Computed values

bixbyite In2O3 (space group Ia-3), F on O's site next to interstitial F, charge 0, atom: F with 3 In at 2.16 to 2.37 Å, 1 F at 2.38 Å and 4 O at 2.45 to 2.70 Å, part of the defect; HSE06 ΔSCF on r2SCAN geometries (remark: such values missed their lab check, which had only other elements); F 1s core-level binding energy shift relative to substitutional F on the O site in charge state +1: -1.69 eV
monoclinic hafnium oxide, F–C defect pair (F_O–C_O), charge +2, at a 3-fold site of O, C1 symmetry, atom: the defect's C, with 1 O and 2 Hf as neighbours; r2SCAN; largest principal self-force constant with all other atoms frozen: 28.2 eV/Å²; on-site IFC (intermediate axis, other atoms fixed): 11.6 eV/Å²; on-site force constant along the softest direction (all other atoms fixed): 6.89 eV/Å²
gaseous Hf(NMe2)2(NEtMe)⁻, singlet, anion of: bis(dimethylamido)(ethylmethylamido)hafnium; ωB97X-D3(BJ) (remark: more diffuse functions might bind the anion more); Hf Hirshfeld charge: 0.18 e; Hirshfeld charge q(NMe2) of each dimethylamido ligand: -0.39 e; Hirshfeld charge on the NEtMe ligand: -0.40 e
surface-bound CH2C(CH2)NCCH2 on aluminum-terminated θ-CuAl2(001); rev-vdW-DF2 (remark: this method missed its lab check; the surface itself rearranges); formation energy E_f with respect to gaseous CH4, NH3 and H2: 4.63 eV
bond-breaking step that turns adsorbed NH2 into adsorbed NH plus hydrogen adatom on N/Ti-terminated TiN(100); optB88-vdW//rev-vdW-DF2 (remark: not checked against measurements); reaction energy at infinite separation of the adsorbed species: 1.07 eV
a-InGaZnO4 model prepared by cooling at 3 K/ps, Zn atom (bonded to 4 O at 1.87 to 2.13 Å), defect-free quenched configuration #2; r2SCAN with semicore states (remark: such values missed their lab check; a learned potential made the glass); ⁶⁷Zn quadrupole coupling constant (C_Q): 28.0 MHz
adsorbed Co monomer on compressively strained Cu(100) (1.5%, biaxial); r2SCAN+rVV10; shortest interatomic distance to Cu at the equilibrium adsorption site (lowest in energy): 2.40 Å; height above the topmost atom of the clean surface at the most stable adsorption site: 1.64 Å; Bader charge at the most stable site: 0.15 e; unsigned Hirshfeld spin moment of the adatom in its ground-state adsorption site: 2.13 Bohr magnetons
clean Ru(0001), surface Ru atom (bonded to 9 Ru, and to C of the adsorbate; 0.1 Å above the adsorbate-free surface's top heavy atom; one of 3 alike) beside intact adsorbed CF, coverage 0.99 × 10¹⁴ cm⁻²; PBEsol ΔSCF on r2SCAN+rVV10 geometries (remark: its lab check passed, but had no case like this); Ru 3d5/2 core-level binding energy relative to EF (calibrated against one experimental peak): 279.73 eV; ΔEB(Ru 3d5/2) relative to the substrate line: -0.26 eV
gas-phase dissociative electron attachment e⁻ + AsHMe2 → AsHMe⁻ + CH3; PBE0-D3(BJ)//ωB97X-D3(BJ) (remark: not checked against measurements); thermochemical threshold at 0 K: 1.83 eV
α-cristobalite SiO2(101) with 4.9 single silanols per nm², reaction O-AlCl2* + H2O → O-AlCl(OH)* + HCl (co-reactant's ligand exchange; following O-H* + AlCl3 → O-AlCl2* + HCl; the grafted Al is bonded to one O and one OH of the surface), 1.63 nm² cell; HSE06-D3(BJ)//r2SCAN+rVV10 (remark: not checked against measurements); adsorption energy of the reactant before it reacts (negative values mean binding): -0.96 eV; ΔE_rxn from the separated reactants to the separated products: 0.29 eV; best-site reaction energy including product desorption, from separated reactants to separated products (best of the sites found): 0.19 eV; E(adsorbed products) − E(separated reactants), before desorption: -0.21 eV; desorption energy of the gaseous product: 0.50 eV
La-substituted polar orthorhombic ZrO2 with La on 6.25% of cation sites and 1.56% of the O sites vacant to compensate it, (001) layer biaxially strained by -1%, one Zr30La2O63 quasirandom cell, no configurational averaging; r2SCAN (remark: not checked against measurements); calculated E_gap (counting any defect levels): 3.91 eV
clean Mo(110), C atom (bonded to 2 H and 2 C; one of 2 alike) of intact adsorbed 3-hexyne, coverage 0.89 × 10¹⁴ cm⁻²; r2SCAN ΔSCF on r2SCAN+rVV10 geometries (remark: not checked against measurements); core-level C 1s binding-energy shift (relative to C bonded to 2 H and 2 C in gaseous hexyne, after adding the adsorbate-free surface's work function): -1.77 eV; initial-state part of the C 1s shift (relative to C bonded to 2 H and 2 C in gaseous hexyne, after adding the adsorbate-free surface's work function): 1.02 eV; final-state (screening) part of the C 1s shift (relative to C bonded to 2 H and 2 C in gaseous hexyne, after adding the adsorbate-free surface's work function): -2.79 eV
gas-phase dissociative electron attachment e⁻ + Ag(Me-amd) → Ag⁻ + Me-amd, Me-amd: N,N'-dimethylacetamidinato; ωB97M-V//ωB97X-D3(BJ) (remark: not checked against measurements); thermochemical threshold at 0 K: 0.93 eV
SiH2(NEt2)2 adsorbed on bare W(110), intact molecule, surface coverage 0.67 nm^-2; r2SCAN+rVV10 (remark: at best metastable, as a reacted form is lower in r2SCAN+rVV10); minimum Si-W distance between adsorbate Si and surface W: 2.53 Å; minimum N-W distance between adsorbate N and surface W: 2.34 Å; minimum H-W distance between adsorbate H and surface W: 1.81 Å; largest-magnitude change in Si-H bond length on adsorption (signed): 0.205 Å; largest-magnitude change in Si-N bond length on adsorption (signed): 0.141 Å; largest-magnitude change in C-N bond length on adsorption (signed): 0.038 Å
wurtzite-structure GaN containing 4.17 at.% magnesium and 2.08 at.% niobium relative to total cations, zero pressure, one Ga45Mg2NbN48 SQS, single-domain state; r2SCAN+rVV10; piezoelectric tensor component e33 at fixed internal coordinates: -0.86 C/m2; internal-relaxation part of the piezoelectric stress coefficient e33: 1.72 C/m2; clamped-ion component C33 of the elastic tensor: 450 GPa
orthorhombic tungsten dioxide; RPBE//rev-vdW-DF2 (remark: not checked against measurements); ΔEf: -1.71 eV/atom [experiment: WO2 (P21/c): formation enthalpy = -589.9 kJ/mol]